Calculated properties

PBEsol+SOC gives a 2D sheet of MoSe2 (lattice parameters set to MoS2 values) a computed electronic band gap of 1.28 eV.
PBE predicts that K6ZnSe4 [P63mc] ((0001)-plane biaxial strain: -1.5%) has a computed electronic band gap of 1.78 eV.
PBEsol predicts that a 2D sheet of SnS (-1.5% equibiaxial in-plane strain) has a computed electronic band gap of 1.16 eV.
optB88-vdW predicts that InPS4 [I-4] has a computed electronic band gap of 2.02 eV. As measured, InPS4 (I-4) has a band gap of 3.44 eV.